## TiZr2Zn3 (P4/mmm, #123)
DFT (LDA) results
electronic density of states near the Fermi level (within about 0.2 eV): 0.320 states/eV per atom

## Na2MoO2S2 (C2/c, #15)
HSE12s results
theoretical VBM–CBM gap: 3.02 eV

## Mg2CdZnSeS3 (Cm)
DFT-PBEsol results
volume: 23.0 Å³/atom

## Gd3ScC (Pm-3m)
DFT-r2SCAN results
volume: 26.1 Å³/atom

## Sr6S5Se (C2/m)
DFT-PBEsol results
hole effective mass (harmonic mean over directions): 0.486 m_e
Hill-averaged shear modulus G_H: 33.56 GPa
Hill-averaged Young's modulus: 82.76 GPa
polycrystalline Poisson's ratio ν (Hill average): 0.233
speed of sound (longitudinal, polycrystalline): 4.970 km s⁻¹

## Rb2H2Se (C2/c)
DFT-PBEsol results
remark: without LO-TO splitting
highest-frequency Γ mode without LO–TO splitting: 4013 cm-1

## Ga2AlAs3 (Pmm2, #25)
DFT-r2SCAN results
volume: 22.8 Å³/atom

## Rb3NbSeTe3 (R3m, #160), (0001) biaxial strain, ε = -2.4%
DFT-r2SCAN results
minimum optical phonon frequency ω_min at the Γ point (imaginary modes negative): 39.18 cm-1
mean electronic dielectric constant ε_∞: 4.624
n_avg (long-wavelength limit, mean over directions): 2.150

## BiTeS (C2/m), +3.6% uniaxial strain along [010]
DFT-PBEsol results
remark: without LO-TO splitting
highest-frequency Γ mode without LO–TO splitting: 180 cm-1

## CuSnTe2 (R-3m, #166)
WC results
volume: 25.0 Å³/atom

## ScPt6Zn (P4/mmm, #123)
DFT-r2SCAN results
resistivity ρ at 300 K: 18.5 uOhm cm

## In3Al3P2Sb4 (P3m1, #156)
DFT-PBEsol results
minimum optical phonon frequency ω_min at the Γ point (imaginary modes negative): 27.07 cm-1

## Ta3WAs4 (C2)
DFT-r2SCAN results
remark: without LO-TO splitting
highest-frequency Γ mode without LO–TO splitting: 277 cm-1

## lead(II) telluride (PbTe) (P63/mmc, #194)
MS0 results
volume: 34.4 Å³/atom
experiment: PbTe (Fm-3m): volume 33.73 Å³/atom (diffraction)

## LaWF6 (Fm-3m)
DFT-HSE06 results
formation energy per atom: -2.84 eV atom⁻¹

## Sr2Ir (Fm-3m, #225)
TM results
formation energy per atom: 0.14 eV atom⁻¹

## Sc3Ir2Zn (P4/mmm)
DFT-PBEsol results
phonon resistivity ρ_ph perpendicular to c at T = 300 K: 14.46 uOhm cm
phonon-induced electrical resistivity in the c direction at 300 K: 11.78 uOhm cm
electron-phonon coupling constant λ: 0.188
electron mean free path λ (300 K): 18.65 nm

## Pd2NiSn (Fm-3m, #225), fixed Pd2AgSn cell
v2-sregTM results
electronic density of states near the Fermi level (within about 0.2 eV): 0.692 states/eV per atom
average band velocity magnitude at E_F: 5.151 10⁵ m/s
max. atomic spin moment m_s: 0.010 Bohr magnetons

## MnReAl10 (Imm2, #44)
AM05 results
alloy formation enthalpy from the P-62m parent compounds MnAl5 and ReAl5: 3.856 meV atom⁻¹

## B2CTe (I-42d)
PET-OMAD-S (machine-learned potential) results
volume: 11.4 Å³/atom

## AgF2 (P21/c)
DFT-r2SCAN results
electronic density of states near the Fermi level (within about 0.2 eV): 0.432 states/eV per atom

## InScO3 (R3c), on the lattice of YScO3
DFT-PBEsol results
theoretical E_g (direct): 2.587 eV

## Li2S (Pnma), -0.5% biaxial strain in the (100) plane
DD-r2SCANH results
theoretical E_g (direct): 6.223 eV

## KMgAgTe2 (I-4m2, #119)
DFT-HSE06 results
conduction-band effective mass: 0.19 m_e